Benchmark for C3H10Cl2N2 (P21/c)

Volume: calculated: r²SCAN+rVV10 9.28 Å³/atom | experiment: 9.76 Å³/atom (173 K, diffraction)